PBEsol gives Ir4Ga3Al [P4/mmm] (remark: without LO-TO splitting) a maximum zone-center phonon frequency (no LO-TO splitting) of 384 cm⁻¹.
r²SCAN predicts that HfSiO4 [I41/amd] (+2% biaxial strain in the (110) plane) (remark: without LO-TO splitting) has a maximum zone-center phonon frequency (no LO-TO splitting) of 995 cm⁻¹. In the lab, unstrained HfSiO4 (I41/amd) shows a highest zone-centre phonon of 1018 cm⁻¹ (Raman spectroscopy).
HSE06 predicts that CaMnSi2O6 [R-3] (-3% uniaxial strain along [11-20]) (remark: without LO-TO splitting) has a maximum zone-center phonon frequency (no LO-TO splitting) of 1104 cm⁻¹.
PET-OMat-S (machine-learned potential) gives orthorhombic ordered In$_{0.5}$Al$_{0.5}$BP$_2$ [No. 25] (at 5 GPa) (remark: without LO-TO splitting) a maximum zone-center phonon frequency (no LO-TO splitting) of 668 cm⁻¹.
r²SCAN predicts that tetragonal Pt$_2$RhAl [No. 123] (remark: without LO-TO splitting) has a maximum zone-center phonon frequency (no LO-TO splitting) of 239 cm⁻¹.
PET-OMAD-S+D3(BJ) (machine-learned potential) gives orthorhombic ordered Hg$_{0.5}$Mg$_{0.5}$Se [No. 26] (+3.6% biaxial strain in the (001) plane) (remark: without LO-TO splitting) a maximum zone-center phonon frequency (no LO-TO splitting) of 274 cm⁻¹.
PET-MAD-S 1.6+D3(BJ) (machine-learned potential) gives hexagonal KCaP [No. 189] (remark: without LO-TO splitting) a maximum zone-center phonon frequency (no LO-TO splitting) of 308 cm⁻¹.
HSE06 predicts that rhombohedral ordered Ba$_{0.5}$Sr$_{0.5}$SO$_4$ [No. 148] (at 15 GPa) (remark: without LO-TO splitting) has a maximum zone-center phonon frequency (no LO-TO splitting) of 1228 cm⁻¹.
HSE06 gives tetragonal LaAuGa$_2$Al$_4$ [No. 123] (remark: without LO-TO splitting) a maximum zone-center phonon frequency (no LO-TO splitting) of 345 cm⁻¹.
r²SCAN gives tetragonal CaBeSi$_2$N$_4$ [No. 82] (remark: without LO-TO splitting) a maximum zone-center phonon frequency (no LO-TO splitting) of 892 cm⁻¹.
PBEsol gives Mg2ZrN2 [P-3m1] (-3% uniaxial strain along [0001], other dimensions held) (remark: without LO-TO splitting) a maximum zone-center phonon frequency (no LO-TO splitting) of 488 cm⁻¹.
optPBE-vdW gives tetragonal ZrHf$_2$Ru [No. 99] (remark: without LO-TO splitting) a maximum zone-center phonon frequency (no LO-TO splitting) of 194 cm⁻¹.
r²SCAN predicts that monoclinic Si [No. 11] (remark: without LO-TO splitting) has a maximum zone-center phonon frequency (no LO-TO splitting) of 556 cm⁻¹. As measured, Si (diamond cubic, Fd-3m) has a highest zone-centre phonon of 520 cm⁻¹ (single crystal, micro-Raman).
r²SCAN gives Hf3TiP4 [P3m1] (remark: without LO-TO splitting) a maximum zone-center phonon frequency (no LO-TO splitting) of 389 cm⁻¹.
HSE06 gives rhombohedral Be$_2$CdZn$_2$S$_5$ [No. 160] (+2% biaxial strain in the (11-20) plane) (remark: without LO-TO splitting) a maximum zone-center phonon frequency (no LO-TO splitting) of 619 cm⁻¹.
PBEsol gives HgHfF6 [R-3] (remark: without LO-TO splitting) a maximum zone-center phonon frequency (no LO-TO splitting) of 627 cm⁻¹.
r²SCAN predicts that tetragonal WNi$_4$ [No. 139] (remark: without LO-TO splitting) has a maximum zone-center phonon frequency (no LO-TO splitting) of 282 cm⁻¹.
PBEsol predicts that tetragonal ordered In$_{0.2}$Ga$_{0.4}$Al$_{0.4}$As [No. 119] (remark: without LO-TO splitting) has a maximum zone-center phonon frequency (no LO-TO splitting) of 374 cm⁻¹.
PET-MAD-S 1.6 (machine-learned potential) gives trigonal ordered In$_{1.5}$Al$_{1.5}$NSb$_2$ [No. 156] (remark: without LO-TO splitting) a maximum zone-center phonon frequency (no LO-TO splitting) of 690 cm⁻¹.
PET-OMat-S+D3(BJ) (machine-learned potential) gives Li2CdGeSe2Te2 [Fmm2] (+2% biaxial strain in the (010) plane) (remark: without LO-TO splitting) a maximum zone-center phonon frequency (no LO-TO splitting) of 387 cm⁻¹.
r²SCAN predicts that cubic Pt$_2$Si [No. 225] (remark: without LO-TO splitting) has a maximum zone-center phonon frequency (no LO-TO splitting) of 329 cm⁻¹.
MACE-MPA-0 (machine-learned potential) predicts that cubic MgLu$_3$O [No. 221] (remark: without LO-TO splitting) has a maximum zone-center phonon frequency (no LO-TO splitting) of 280 cm⁻¹.
MACE-MPA-0 (machine-learned potential) predicts that ScNbCr4 [F-43m] (remark: without LO-TO splitting) has a maximum zone-center phonon frequency (no LO-TO splitting) of 263 cm⁻¹.
MACE-MPA-0 (machine-learned potential) predicts that trigonal Cd$_6$STe$_5$ [No. 164] (remark: without LO-TO splitting) has a maximum zone-center phonon frequency (no LO-TO splitting) of 159 cm⁻¹.